Calculated properties

| crystal | space group | system | theory | remark | result | experimental value |
|---|---|---|---|---|---|---|
| CaPd2In | Fm-3m, no. 225 | - | DFT (r2SCAN) | - | density 8.03 g/cm³; cohesive energy 3.86 eV/atom; states at Fermi level 0.459 per eV per atom | - |
| K2Li3Sb | P-3m1, no. 164 | - | DFT (r2SCAN) | - | volume 37.4 Å³ per atom | - |
| Cu4CdIn | F-43m, no. 216 | - | PBEsol with the coupling to phonons | - | Sommerfeld coefficient γ 8.28 mJ/(mol K²) | - |
| RbCuO | I4/mmm, no. 139 | - | r²SCAN+rVV10 | - | frequency of the strongest Raman line 119 cm⁻¹; scattering efficiency of the strongest Raman line above 50 cm⁻¹ 373.6 10⁻⁹ per cm and steradian; scattering efficiency of all the Raman lines above 50 cm⁻¹, longitudinal ones aside 1132.1 10⁻⁹ per cm and steradian; share of the strongest Raman line in the area of all above 50 cm⁻¹, longitudinal ones aside 33 %; highest vibration at Γ, without the longitudinal shift 614 cm⁻¹ | - |
| LuBiTe | P4/nmm, no. 129 | - | rev-vdW-DF2 | - | formation energy -0.86 eV per atom | - |
| ordered Ta0.5Nb0.5S2 | P2/m, no. 10 | - | optB86b-vdW | - | calculated band gap 0.00 eV | - |
| LiAlB2O5 | C2/c, no. 15 | - | DFT (r2SCAN) | - | volume 11.2 Å³ per atom | - |
| ScAuGe | P-6m2, no. 187 | - | r²SCAN, from the Fermi surface | - | mean plasma frequency 1.46 eV | - |
| Heusler Cu2ZrAl | - | - | DFT (r2SCAN) | - | share of sunlight that a flat surface absorbs 49 %; plasmonic quality −ε1/ε2 at 250 nm 0.00; reflectance at 250 nm 45 %; transmittance of daylight through a film 10 nm thick 34 %; contrast of the reflectance between polarisations at 250 nm 0 points; ratio of the second-greatest to the greatest of the three principal plasma energies 1 | - |
| AcTc4Ga2 | Cmmm | - | DFT (PBEsol) | - | logarithmic mean energy of the phonons that couple 16.7 meV; London penetration depth without defects 67 nm; coherence length without defects 54 nm; spread of the superconducting gap over the Fermi surface 64 %; product of λ and the phonons' mean square energy 294 meV² | - |
| BaSrPt | Pnma, no. 62 | - | DFT (r2SCAN) | - | share of sunlight that a flat surface absorbs 51 %; plasmonic quality −ε1/ε2 at 633 nm 0.57; reflectance at 633 nm 53 %; transmittance of daylight through a film 10 nm thick 57 % | - |
| Lu2SiBr2 | P-3m1, no. 164 | - | r²SCAN+D4 | - | volume 27.3 Å³ per atom | - |
| NbNiB2 | Pnma | (001) surface, no spin | DFT (r2SCAN) | - | surface energy 2.87 J/m² | - |
| CsNb3O6(SeO3)(TeO3) | P63 | - | DFT (r2SCAN) | - | net magnetic moment 0.00 μB per atom | - |
| Li3NiH3 | P4/mmm | - | DFT (r2SCAN) | the magnetic order is undecided | largest atomic moment 0.20 μB; magnetisation 0.00 T; size of the spin polarisation at Fermi level 0.0 %; lead of parallel spins over the best other order -1 meV per magnetic atom | - |
| Sc3GaN4 | Pm-3m | - | r²SCAN+rVV10 | - | formation energy -1.69 eV per atom | - |
| RbK4Bi2 | R-3m, no. 166 | - | r²SCAN+rVV10 | - | formation energy -0.49 eV per atom | - |
| lanthanum monobromide (LaBr) | P63/mmc, no. 194 | - | DFT (r2SCAN) | - | phonon-limited resistivity at 300 K along the best direction 16.91 μΩ cm; ratio of the highest to the lowest resistivity by direction 20.44; phonon-limited resistivity at 77 K by Ziman's formula in r2SCAN 4.93 μΩ cm; rise of the phonon-limited resistivity with temperature at 300 K in r2SCAN 0.346 % per K; Drude lifetime of the electrons at 300 K in r2SCAN 18.1 fs; plasma energy in r2SCAN 3.30 eV | - |
| SbAsOSe2 | P21/c, no. 14 | - | r²SCAN+D4 | - | net magnetic moment 0.00 μB per atom | - |
| AsIO4 | P4/n, no. 85 | - | r²SCAN+D4 | - | formation energy -0.77 eV per atom | - |
| Li2In3 | P4/m | - | DFT (r2SCAN) | - | share of sunlight that a flat surface absorbs 19 %; plasmonic quality −ε1/ε2 at 532 nm 1.45; reflectance at 532 nm 78 %; transmittance of daylight through a film 10 nm thick 21 %; contrast of the reflectance between polarisations at 532 nm 14 points; ratio of the second-greatest to the greatest of the three principal plasma energies 1 | - |
| Mg2Zn2Si5P7 | P2, no. 3 | - | DFT (r2SCAN) | - | volume 20.2 Å³ per atom | - |
| Be2Br3F | P-31m, no. 162 | - | hybrid DFT (HSE06) | - | calculated least direct gap 6.54 eV | - |
| IrO2 | P-3m1 | - | DFT (r2SCAN) | - | formation energy -0.65 eV per atom | IrO2 (P42/mnm): formation enthalpy -240.2 kJ/mol |
| Ca2ZnWO6 | P21/c, no. 14 | gap: G0W0 | the Bethe-Salpeter equation (on r²SCAN's bands) | - | binding energy of the lowest singlet exciton by the Bethe-Salpeter equation 0.935 eV; height of the first bright exciton above the lowest singlet 264 meV; separation of the lowest singlet from the first that isn't dark 173 meV; total oscillator strength of the first bright exciton 0.72 per nm³; best-polarised oscillator strength of the first bright exciton 2.2 per nm³; height of the lowest singlet exciton above the lowest triplet 345.5 meV | - |
| ferroelectric LiTaO3 | R3c | - | hybrid DFT (HSE06) | - | volume 10.5 Å³ per atom | volume 10.56 Å³/atom (diffraction) |
| ScRu2 | P63/mmc, no. 194 | - | r²SCAN+rVV10 | - | net magnetic moment 0.00 μB per atom | - |
| CuInGe2P4 | I-42m, no. 121 | - | DFT (r2SCAN) | - | volume 20.6 Å³ per atom | - |
| gallium monoxide (GaO) | Cmc21, no. 36 | - | r²SCAN+rVV10 with independent particles and HSE06's gap | - | electronic permittivity by independent particles 3.83; Abbe number 15.3; spread of the onset of absorption between polarisations 1.47 eV; limiting solar efficiency of a film 500 nm thick 4.7 %; absorption coefficient at 589 nm 0.00 per μm | - |
| LuAuS2 | Pnma, no. 62 | - | DFT (r2SCAN) | - | net magnetic moment 0.00 μB per atom | - |
| ThZrF8 | P-4 | - | hybrid DFT (HSE06) | - | calculated least direct gap 8.03 eV | - |
| Hg9Se | R-3m | - | the learned potential PET-MAD, at its own relaxed structure and not DFT's | - | volume, as a learned potential alone relaxes it 27.02 Å³ per atom; formation energy, as a learned potential alone relaxes it -0.024 eV per atom; energy above rivals, as a learned potential alone relaxes it 29 meV per atom | - |